{"compound": "wurtzite BP", "method": "the relaxation of a second structure type (r2SCAN+rVV10)", "ΔE_g (DFT, original phase → rock salt) [eV]": -1.13, "relative volume change on going to the rocksalt phase [%]": -13.6}
{"compound": "CuAl2Cr3S8", "space_group": "R3m", "system": "transition: Néel", "method": "HSE06 fit to orders", "θ_CW (HSE06, fit to magnetic configurations) [K]": 75}
{"compound": "TiCoSi", "space_group": "Pnma", "system": "double counting: fixed, bands: pbesol, kelvin: 600", "method": "PBEsol+DMFT at 600 K with a fixed double counting, paramagnetic", "DMFT spectral gap in the paramagnetic state [eV]": 0.0, "effective mass enhancement from dynamical mean-field theory": 1.30, "DMFT electronic specific heat coefficient per formula unit [mJ/(mol K²)]": 8.6, "largest screened local moment along one axis from paramagnetic DMFT [μB]": 0.20, "maximum instantaneous local moment along a single axis (DMFT) [μB]": 1.62}
{"compound": "Na3BiO4", "space_group": "P2/c", "method": "G0W0 with the Bethe-Salpeter equation (from r2SCAN)", "remark": "estimated for the indirect exciton, with the direct one at 2.68 eV", "calculated E_g^opt (G0W0+BSE) [eV]": 2.59, "experiment": "band gap 2.61 eV (monoclinic, powder)"}
{"compound": "Nb5Pd4P4", "space_group": "I4/m", "method": "PBEsol", "bulk modulus [GPa]": 216}
{"compound": "CaCo2H6", "space_group": "Pmma", "method": "r²SCAN", "maximum local magnetic moment [μB]": 1.36, "saturation magnetisation μ_0M_s [T]": 0.00, "absolute spin polarisation at the Fermi level [%]": 0.00, "magnetic energy difference ΔE = E_other − E_FM (lowest-energy other order) [meV per magnetic atom]": -10}
{"compound": "FeB2", "space_group": "Pnma", "system": "temperature: 300", "method": "Boltzmann equation in r2SCAN", "κ_l,avg (300 K, phonon BTE, r2SCAN) [W/(m·K)]": 53.05, "300 K lattice thermal conductivity (LTC) in the lowest-κ direction from r2SCAN Boltzmann transport calculations [W/(m·K)]": 50.54, "ratio of maximum to minimum directional lattice thermal conductivity at room temperature from the Boltzmann transport equation with the r2SCAN functional": 1.13, "average relative linewidth ⟨Γ/ω⟩ at room temperature from the r2SCAN phonon Boltzmann equation [%]": 0.40, "wave-like tunneling fraction of the lattice thermal conductivity at room temperature from the Boltzmann transport equation with r2SCAN [%]": 0.00}
{"compound": "Cs2SiO2(OH)2", "space_group": "P-1", "method": "r²SCAN", "E_f [eV atom⁻¹]": -2.1}